First-principles data

formula	space group	system	functional	result	expt.
C10H10Cl4N2Pt	C2/m	at 1.5 GPa	r2SCAN+rVV10+SOC	average volume per atom 11 Å3/atom	C10H10Cl4N2Pt (C2/m) at ambient pressure: volume = 11.74 Å³/atom (173 K, diffraction)
SrGa6 intermetallic	Pm-3m	-	r²SCAN	ρ 4.108 g cm⁻³; nearest-neighbor distance averaged over all atoms 2.597 Å; lattice parameter along the a axis 5.892 Å; ⟨d⟩ from the Sr site to its 24 NNs 4.323 Å	-
La2Ni4ZnGa3 intermetallic	P-4m2	-	GGA-PBEsol	average volume per atom 17 Å3/atom	-
dichromium carbide	Fddd	-4.5% biaxial strain in the (001) plane	GGA-PBEsol	average volume per atom 8 Å3/atom	-
1T-niobium diselenide	-	-1.2% uniaxial strain along [1-100]	MS-PBEl	DOS within ~0.2 eV of EF 0.569 states/eV per atom; ⟨vF⟩ 4.808 10⁵ m/s	-
AlGa2	I4/mmm	on the lattice of InGa2	GGA-PBEsol	DOS within ~0.2 eV of EF 0.413 states/eV per atom; elastic tensor component C11 29.32 GPa; elastic tensor component C12 23.41 GPa; elastic tensor component C13 20.76 GPa; elastic tensor component C33 26.20 GPa; elastic tensor component C44 -25.33 GPa	-
LiSbO3	R-3c	-	HSE	computed Eg (direct) 3.993 eV; orientationally averaged effective hole mass (harmonic average) 2.106 m₀	-
Ga4AlInN6	Cmmm	-1.6% uniaxial strain along [001]	r²SCAN	lowest optical-branch frequency at the BZ center (negative for an imaginary mode) 60.38 1/cm	-